First-principles data

PBE predicts that In2GaAlP2As2 (space group P1) has a D_calc of 4.479 g/cm³, a mean NN distance of 2.457 angstrom, a length of lattice vector a of 7.931 angstrom, a lattice constant b of 7.947 angstrom and a length of lattice vector c of 8.232 angstrom.
HSE06 predicts that rhombohedral ordered Sc0.5Al0.5N (space group No. 166) has a calculated smallest direct gap of 3.956 eV.
PET-OMat-S (machine-learned potential) gives cubic perovskite KMnF3 (space group Pm-3m) a polycrystalline shear modulus in the Voigt-Reuss-Hill approximation of 28.25 GPa, a Young's modulus E in the Hill approximation of 73.35 GPa, a Poisson's ratio (Voigt–Reuss–Hill average) of 0.298, a longitudinal sound speed in the polycrystalline material of 5.507 km/s, a polycrystalline shear wave velocity of 2.954 km/s and a θD from elastic constants of 394.0 K. As measured, KMnF3 (Pm-3m) has a shear modulus of 30.96 GPa (perovskite, single crystal, 298 K, Hill average of single-crystal constants, ultrasonic pulse), a Poisson's ratio of 0.294 (cubic perovskite, 298 K, Hill average of single-crystal elastic constants, ultrasonic pulse), a longitudinal speed of sound of 5.581 km/s (perovskite, single crystal, 298 K, Hill average of single-crystal constants, ultrasonic pulse), a transverse speed of sound of 3.08 km/s (perovskite structure, polycrystal) and a Debye temperature of 408.7 K (perovskite, single crystal, 298 K, from elastic constants, from Hill average velocities, ultrasonic pulse).
PBEsol gives trigonal ordered ZnS0.5Se0.5 (space group No. 156) (under 2 GPa) a ΔV/V of -2.615 %.
SevenNet-l3i5+D3(BJ) (machine-learned potential) predicts that BiSb3Te6 (space group R3m) (-0.5% uniaxial strain along [1-100]) has a strain energy of 0.080 meV per atom and a uniaxial stress (tension positive) of -0.159 GPa.
PBEsol predicts that kieserite (MgH2SO5) (remark: without LO-TO splitting) has an ω_max(Γ) of 3076 cm⁻¹. As measured, MgH2SO5 (C2/c) has a highest zone-centre phonon of 3367 cm⁻¹ (powder, 295 K, FTIR transmission in KBr).
HSE06@PBE predicts that Ga3AlAs4 (space group Cm) (-4.5% biaxial strain in the (010) plane) has a calculated band-gap energy of 0.93 eV. In the lab, Ga0.75Al0.25As (alloy, F-43m) shows a band gap of 1.81 eV (film, 300 K, direct, reflectivity).
PBE gives Ga3Ge2 (space group P4/mbm) an atomic volume of 20.2 Å³ per atom.